According to MACE-MPA-0 (machine-learned potential), Rb4SnO4 [P-1, triclinic] (uniaxial strain ∥ [100]: +2%) has a mean atomic volume of 24.0 Å^3/atom. Experiment gives unstrained Rb4SnO4 (P-1) a volume of 22.45 Å³/atom (293 K, diffraction).
At the HSEsol level, a 2D form of InGaSSe shows a valence band maximum below the vacuum level of 6.42 eV.
According to PET-OMat-S (machine-learned potential), ordered NiSi0.25Ge0.75 [Pmn21, orthorhombic] has an enthalpy of formation of -0.33 eV atom⁻¹.
At the GW (G₀W₀@PBE) level, MgZnPI [P3m1] shows a calculated energy gap of 1.96 eV.